DFT results

Within PBEsol, CuCNS in P6_3mc (+5.4% shear strain between [0001] and [1-100]) is found to have a strain energy of 1.421 meV/atom and a tangential stress of 0.513 GPa.

TiTa2Ru5Al2 in P4/mmm was studied in r2SCAN, where its ΔEf equals -0.71 eV atom⁻¹.

Within r2SCAN, chalcopyrite AgAlSe2 in I-42d (-1% uniaxial strain along [100]) is found to have a strain energy of 0.274 meV/atom and an axial stress under uniaxial loading (tensile positive) of -0.352 GPa.

NbCoGa2 in P4/mmm was studied in PBEsol, where its magnetic moment equals 0.07 μB/atom.

In experiments on RbAlO2 (Fd-3m), the volume is 15.47 Å³/atom (diffraction). Within HSE06, RbAlO2 in I-42d is found to have an average volume per atom of 15.6 Å³ per atom.

Within PET-OMat-S (machine-learned potential), Zr2Cu3Ga in R-3m is found to have a lowest q = 0 optical phonon frequency ν_opt (minus sign if imaginary) of 100.8 1/cm.

MgIn2SiO6 in R-3 was studied in SevenNet-l3i5+D3(BJ) (machine-learned potential), where its polycrystalline shear modulus in the Voigt-Reuss-Hill approximation equals 88.85 GPa, its modulus of elasticity (Hill average) equals 220.5 GPa, its elastic stiffness c11 equals 310.8 GPa, its elastic stiffness c12 equals 114.8 GPa, its elastic stiffness c13 equals 48.17 GPa and its elastic stiffness c33 equals 252.6 GPa.

Within r²SCAN+rVV10, Ba4AlGa3O10 in Fmm2 (remark: doubtful) is found to have a hole effective mass mh* harmonically averaged over directions of 2.136 m₀.

Within PBEsol, ZrTiGe2Te2 in P4mm is found to have a cell length a of 3.788 Å, a lattice parameter c of 8.329 Å, a density ρ of 7.495 g/cm³ and a mean NN distance of 2.792 Å.

Within OFR2, ZrTiSb2 in R-3m is found to have an electronic DOS in a window of about ±0.2 eV centered on the Fermi energy of 0.851 states/eV per atom and an average electron speed at the Fermi level of 3.419 10⁵ m/s.

When LuVO4 (I41/amd) is measured, the volume is 12.80 Å³/atom (298 K, diffraction). scheelite-type LuVO4 was studied in r²SCAN+D3(BJ)-ATM, where its average volume per atom equals 11.2 Å³ per atom.

RbLi2BiBr6 in R-3 was studied in PET-OMat-S (machine-learned potential), where its average volume per atom equals 36.4 Å³ per atom.

As measured, HfO2 (monoclinic, P21/c) at ambient pressure has a thermal conductivity of 1.14 W/(m K). Within PBEsol, baddeleyite-type HfO2 (at 4 GPa) is found to have a lowest q = 0 optical phonon frequency ν_opt (minus sign if imaginary) of 131.6 1/cm, a Tr(κL)/3 at 300 K of 14.48 W m-1 K-1 and a direction-averaged lattice contribution to the thermal conductivity at 300 K with every element isotopically pure of 14.54 W m-1 K-1.

Cd2PbS2Te in P3m1 was studied in rSCAN, where its hole effective mass mh* harmonically averaged over directions equals 0.343 m₀.

Within PBEsol, TiNbMo2 in Pm is found to have a lowest q = 0 optical phonon frequency ν_opt (minus sign if imaginary) of 164.7 1/cm, an electron-phonon coupling constant λ of 0.591 and an electron MFP at 300 K of 4.725 nm.

GeSb3 in R-3m was studied in PBEsol, where its average volume per atom equals 27.3 Å³ per atom.